First-principles data

With DFT (r2SCAN), we obtain for amorphous Co-Zr-Cr (20 at.% Zr and 7 at.% Cr, balance Co) (remark: a learned potential made the glass; the density missed its lab check) a mean coordination by solid-angle shells of 12.300 and a mean bond length by solid-angle shells of 2.652 Å.

Calculations on Ir-193 Moessbauer spectrometry of IrCu₂ (P3̄m1) with DFT (r2SCAN) yield a quadrupole splitting ΔEQ of Ir of 1.83 mm/s, a zz component of the Ir electric-field-gradient tensor in its principal axis system of 11.9 ×10²¹ V/m² and an asymmetry parameter of the electric field gradient at Ir of 0.00.

With r²SCAN with HSE06 band edges, we obtain for substitutional Eu on the Bi site in Sr₂Bi₂O₂Se₃ (C2/m) (in the growth regime where the defect forms most readily) a ΔHf (EF = E_VBM + Eg/2) of 0.59 eV.

With r²SCAN+rVV10, we obtain for Tl2HgO2 (P21/c) a zz component of the Hg electric-field-gradient tensor in its principal axis system of -71.1 ×10²¹ V/m², an asymmetry parameter of the electric field gradient at Hg of 0.05, a magnitude of e²qQ/h at the Hg site of 665 MHz and a maximum mercury nuclear quadrupole resonance (NQR) frequency of 333 MHz.

Calculations on electrons in Zn2TiO4 (Fd-3m) with HSE06+SOC yield a peak τ-scaled power factor σS²/τ at 300 K of 29 ×10¹⁰ W/(m K² s), a peak τ-scaled power factor σS²/τ at 600 K of 39 ×10¹⁰ W/(m K² s) and a peak τ-scaled power factor σS²/τ at 900 K of 38 ×10¹⁰ W/(m K² s).

With HSE06+SOC, we obtain for holes in Cs₂PtI₆ (Fm3̄m) a Seebeck coefficient at 600 K and a carrier concentration of 1e+18 cm⁻³ of 730 μV/K, a Seebeck coefficient at 600 K and a carrier concentration of 1e+19 cm⁻³ of 532 μV/K, a Seebeck coefficient at 600 K and a carrier concentration of 1e+20 cm⁻³ of 336 μV/K and a Seebeck coefficient at 600 K and a carrier concentration of 1e+21 cm⁻³ of 158 μV/K.

Calculations on RbNaLiBi (R3m) with r²SCAN+rVV10 yield a density of states at the Fermi level with spin-orbit coupling of 0.03 per eV per atom.

With DFT (r2SCAN), we obtain for Au-197 Moessbauer spectrometry of La₂Pd₂Au (Cmmm) a quadrupole splitting ΔEQ of Au of -3.13 mm/s, a zz component of the Au electric-field-gradient tensor in its principal axis system of -29.5 ×10²¹ V/m² and an asymmetry parameter of the electric field gradient at Au of 0.08.

Calculations on Gd₂GeI₂ (P3̄m1) with r²SCAN+SOC yield a mL(Gd) with the spin axis along [0.13 0.26 1] of 0.008 μB.

With DFT (r2SCAN), we obtain for NbCoNiPt (Pmmm) a zz component of the Pt electric-field-gradient tensor in its principal axis system of 3.38 ×10²¹ V/m² and an asymmetry parameter of the electric field gradient at Pt of 0.01.

With GW (G₀W₀@r²SCAN), we obtain for sulvanite-type Cu₃TaS₄ a calculated band-gap energy of 3.12 eV. In experiments on it, the optical gap is 2.7 eV (at an unstated temperature, by optical absorption).

With HSE06+SOC, we obtain for Al0.5625Ga0.4375Sb/InP0.6875Sb0.3125 on GaSb(110) an Ec(InP₀.₆₈₇₅Sb₀.₃₁₂₅) - Ec(Al₀.₅₆₂₅Ga₀.₄₃₇₅Sb) of -0.937 eV and a calculated band gap Eg of InP₀.₆₈₇₅Sb₀.₃₁₂₅ of 0.545 eV.